Crystal & Symmetry & System & Method & Remark & Result & observed \\
\hline
Pt2STe & - & sheet, two layers, turned 180°, S over Pt & LDA & doubtful & work function 4.82 eV & - \\
In₃GaSe₂S₂ & No. 156 & - & HSE06@PBE & - & calculated band gap 1.42 eV & - \\
Ag2Se & Fm-3m & - & PBEsol+D3(BJ) & - & formation energy 0.08 eV per atom & Ag2Se (P212121): formation enthalpy = -43 kJ/mol (298 K, thermochemical tables) \\
chalcopyrite AgAlSe2 & I-42d & - & PBEsol+D3 & - & calculated band gap 1.06 eV & band gap = 2.7 eV (powder, diffuse reflectance) \\
Cu₂ScAlO₄ & No. 164 & 1 + 1 superlattice & PBEsol & doubtful & hole mass (harmonic mean over directions) 1.297 m_e & - \\
Nb2Ta2S3Te3Se2 & P3m1 & - & vdW-DF & - & calculated band gap 0.00 eV & - \\
ordered Mo₀.₅W₀.₅Re₃ & No. 187 & 1 + 1 superlattice & MS2 & doubtful: it includes the strain energy of another functional's geometry & formation energy 0.14 eV per atom & - \\
Mg₂AuAgCd₂ & No. 187 & - & PBE & - & volume 20.1 Å³ per atom & - \\
gallium monosulfide & - & sheet & LDA & - & electron affinity 4.09 eV & - \\
BiRuO₃ & No. 161 & - & PBEsol & - & lattice constant a 5.735 Å; lattice constant c 12.41 Å; density 10.09 g/cm³; mean distance to the nearest neighbour 2.098 Å; mean distance from Ru to its 6 nearest neighbours 2.043 Å & - \\
RbAgY₂F₈ & No. 11 & 2 + 2 superlattice & SevenNet-l3i5+D3(BJ) (machine-learned potential) & - & formation energy -3.43 eV per atom & - \\
ScLuO₃ & No. 156 & - & WC & doubtful: it includes the strain energy of another functional's geometry & formation energy -3.62 eV per atom & - \\
Al₂B₂N₂AsP & No. 156 & 1 + 1 superlattice & PBE0@PBE & - & calculated band gap 1.76 eV & - \\
RbKNb₂O₆ & No. 99 & 1 + 1 superlattice & PBE & doubtful & electron effective mass 0.50 electron masses & - \\
Ti₄Al₂BiSb & No. 25 & 2 + 2 superlattice & PET-OMat-S (machine-learned potential) & - & formation energy -0.18 eV per atom & - \\
bismuth trisulfide & - & sheet, two layers, parallel, S over a deeper S & HSE06@PBE & - & ionization energy 6.39 eV & - \\
Cs2HgPbF6 & P4/mmm & 1 + 1 superlattice & SevenNet-l3i5 (machine-learned potential) & - & bulk modulus 46 GPa & - \\
Fe₂Co₃Ni₃ & No. 115 & - & r2SCAN+rVV10 & - & density of states within about 0.4 eV of the Fermi level 0.681 states/eV per atom; spin polarisation near the Fermi level -59.66 %; largest spin moment on one atom 3.026 μB & - \\
MnFeCo & No. 107 & - & MEAM (force field) & - & bulk modulus 175 GPa & - \\
BiSbS3 & - & sheet, two layers, parallel, S over Bi & PET-MAD-S 1.6+D3(BJ) (machine-learned potential) & - & binding energy of the two layers 0.334 J/m² & - \\
Ta₂SiS₂ & - & sheet, two layers, parallel, S over Ta & PBE+D3(BJ) & - & lattice constant a 3.502 Å; mean distance to the nearest neighbour 2.503 Å; height between the outermost atoms 14.67 Å; spacing of the two layers' centres 8.749 Å & - \\
Ba₂Cd₂BiAsF₂ & No. 11 & 2 + 2 superlattice & PET-MAD-S 1.6 (machine-learned potential) & - & shear modulus (Hill average) 21.18 GPa; Young's modulus (Hill average) 54.17 GPa; Poisson's ratio (Hill average) 0.279; longitudinal speed of sound in a polycrystal 3.191 km/s; transverse speed of sound in a polycrystal 1.767 km/s; elastic Debye temperature 200.1 K & - \\
BiSbTe3 & - & sheet, two layers, turned 180°, Te over a deeper Te & HSEsol & - & calculated smallest direct gap 0.789 eV & - \\
cubic LaTiO3 & Pm-3m & - & MACE-MPA-0 (machine-learned potential) & - & formation energy -3.34 eV per atom & - \\